Computed values

hexagonal SrNiO3 (space group P63/mmc) (+2.4% biaxial strain in the (11-20) plane, other dimensions held) was studied in HSE (remark: doubtful), where its conduction-band effective mass equals 1.32 m₀. Within HSE06@PBE, GeO2 (space group I41/amd) is found to have a calculated minimum vertical band gap of 4.780 eV. Experimentally, GeO2 (rutile, P42/mnm) has a band gap of 4.68 eV (10 K, optical absorption).